Calculated properties

MnCoF₄ in Cmmm, orthorhombic, -0.8% uniaxial strain along [100] / LDA+U / largest spin moment on one atom 4.537 μB
Li₂IrO₃ in C2/m, monoclinic, +2% uniaxial strain along [001] / HSE06@PBE / largest spin moment on one atom 0.557 μB; vs observed: Li2IrO3 (Fddd): ordered moment = 0.47 μB (for Ir, for a moment that rotates on an ellipse, at 5.6 K, by neutron diffraction, on a powder)
CrAuO2 in R-3m, at 10 GPa / r²SCAN / largest spin moment on one atom 2.854 μB
NaFe₃F₁₀ in I4̄2m, tetragonal / r²SCAN / largest spin moment on one atom 4.280 μB